Computed values

r2SCAN run on CoRu3 (R-3m) (remark: the magnetic order is undecided) finished: max. atomic moment = 2.05 Bohr magnetons, volume magnetization μ0M = 0.42 T, abs(P(EF)) = 20 %, ferromagnetic stabilization energy relative to the lowest competing magnetic order = 0.0 meV per magnetic atom
r2SCAN+rVV10 run on Pt2SnVSe6 (No. 11) (remark: the magnetic order is undecided) finished: max. atomic moment = 1.45 Bohr magnetons, volume magnetization μ0M = 0.06 T, abs(P(EF)) = 38 %, ferromagnetic stabilization energy relative to the lowest competing magnetic order = 0.0 meV per magnetic atom
r2SCAN+U+rVV10 run on Co11O9(TeO3)2 (No. 2) finished: max. atomic moment = 2.58 Bohr magnetons, volume magnetization μ0M = 0.00 T, ferromagnetic stabilization energy relative to the lowest competing magnetic order = -52.4 meV per magnetic atom
HSE06 run on La3Ni2O7 (Cmcm) (remark: the magnetic order is undecided) finished: max. atomic moment = 1.63 Bohr magnetons, volume magnetization μ0M = 0.00 T [measured: ordered moment = 0.66 μB (powder, for Ni, 4 K, muon spin rotation)]
r2SCAN+rVV10 run on AlCO4 (No. 2) finished: max. atomic moment = 0.59 Bohr magnetons, volume magnetization μ0M = 0.03 T, ferromagnetic stabilization energy relative to the lowest competing magnetic order = -3 meV per magnetic atom
r2SCAN+U run on FeV2O5 (No. 2) finished: max. atomic moment = 3.45 Bohr magnetons, volume magnetization μ0M = 0.24 T, ferromagnetic stabilization energy relative to the lowest competing magnetic order = -14.2 meV per magnetic atom
r2SCAN run on BaCo2SnN2 (No. 1) (remark: the magnetic order is undecided) finished: max. atomic moment = 1.67 Bohr magnetons, volume magnetization μ0M = 0.00 T, abs(P(EF)) = 0.00 %, ferromagnetic stabilization energy relative to the lowest competing magnetic order = 0.0 meV per magnetic atom
r2SCAN run on Ti8Tc3Ni5 (No. 221) finished: max. atomic moment = 0.62 Bohr magnetons, volume magnetization μ0M = 0.00 T, abs(P(EF)) = 0.00 %, ferromagnetic stabilization energy relative to the lowest competing magnetic order = -5 meV per magnetic atom
r2SCAN run on HfTiMn3Si (No. 160) finished: max. atomic moment = 2.53 Bohr magnetons, volume magnetization μ0M = 0.17 T, abs(P(EF)) = 3 %
r2SCAN run on tetrairon nitride (No. 64) finished: max. atomic moment = 3.12 Bohr magnetons, volume magnetization μ0M = 2.32 T, abs(P(EF)) = 59 %, ferromagnetic stabilization energy relative to the lowest competing magnetic order = 34 meV per magnetic atom [measured: Fe4N (γ', Pm-3m): ordered moment = 2.01 μB (for Fe, Fe(II) face-centre site, neutron or hyperfine field), saturation magnetisation = 1.759 T (bulk)]
r2SCAN run on U3N5 (P21/c) finished: max. atomic moment = 0.92 Bohr magnetons, volume magnetization μ0M = 0.31 T, ferromagnetic stabilization energy relative to the lowest competing magnetic order = 4 meV per magnetic atom
r2SCAN+U run on Co2O(PO4) (No. 141) finished: max. atomic moment = 2.59 Bohr magnetons, volume magnetization μ0M = 0.00 T, abs(P(EF)) = 0.00 %, ferromagnetic stabilization energy relative to the lowest competing magnetic order = -25.1 meV per magnetic atom
r2SCAN+U+rVV10 run on CoThCl6 (Pnna) finished: max. atomic moment = 2.60 Bohr magnetons, volume magnetization μ0M = 0.00 T, ferromagnetic stabilization energy relative to the lowest competing magnetic order = -1 meV per magnetic atom
r2SCAN run on Ru2Cu4Si (No. 166) finished: max. atomic moment = 0.17 Bohr magnetons, volume magnetization μ0M = 0.05 T, abs(P(EF)) = 9 %
r2SCAN+U run on Li5V3O6F2 (No. 51) (remark: the magnetic order is undecided) finished: max. atomic moment = 1.49 Bohr magnetons, volume magnetization μ0M = 0.17 T, ferromagnetic stabilization energy relative to the lowest competing magnetic order = -43 meV per magnetic atom
r2SCAN+rVV10 run on CoRuWTe6 (No. 186) (remark: the magnetic order is undecided) finished: max. atomic moment = 0.47 Bohr magnetons, volume magnetization μ0M = 0.03 T, abs(P(EF)) = 21 %, ferromagnetic stabilization energy relative to the lowest competing magnetic order = 0.0 meV per magnetic atom